Computed values

We ran PET-MAD-S 1.6 (machine-learned potential) on Pb substituting for Ga (6-fold site) in InGaSb2 in Cm (1 in 8) and found that its substitution energy is -0.10 eV. Experiment gives SiO2 (quartz, P3121) a band gap of 9.0 eV (approximate). When SiO₂ in Ima2, orthorhombic is calculated with HSE06@PBE, the calculated widest gap near the Fermi level is 7.470 eV and the calculated gap between filled and empty levels is 7.470 eV. When Al (Fm-3m) is measured, the volume is 16.41 Å³/atom (diffraction). We ran DFT (PBE) on Al and found that its volume is 16.5 Å³/atom. When W4Mo3N7 in P-6m2 is calculated with MACE-MPA-0 (machine-learned potential), the shear modulus (Hill average) is 207.4 GPa, the Young's modulus (Hill average) is 539.5 GPa, the elastic constant C11 is 717.8 GPa, the elastic constant C12 is 356.7 GPa, the elastic constant C13 is 248.1 GPa and the elastic constant C33 is 927.2 GPa.